SevenNet-l3i5 (machine-learned potential) gives CuNi3Sn2Sb [Cm] a bulk modulus of 102 GPa.
MACE-MPA-0 (machine-learned potential) gives Al4PtRh3 [#229] (remark: doubtful: the cell is unstable against strain in DFT) a bulk modulus of 195 GPa.
PBEsol+D3(BJ) gives AgCuI4Mg [#82] a bulk modulus of 27 GPa.
GGA-PBEsol gives Zr2PtGe [P21/m] a bulk modulus of 154 GPa.
GGA-PBEsol predicts that YScZnIn [P42/mmc] has a bulk modulus of 71 GPa.
HSE gives ordered Hf0.5Ti0.5O2 [#109] a bulk modulus of 229 GPa. Experimentally, Hf0.5Ti0.5O2 (columbite-type (alpha-PbO2), disordered cations, Pbcn) has a bulk modulus of 147 GPa (ceramic, 300 K, high-pressure x-ray diffraction).
SevenNet-l3i5 (machine-learned potential) predicts that La2Au2Al [P4/mbm] (remark: doubtful: it relaxed to a cell whose proportions differ from the given one's by over 8%) has a bulk modulus of 59 GPa.
GGA-PBEsol predicts that ordered Al1.5Ga0.5S2Se [#8] has a bulk modulus of 29 GPa.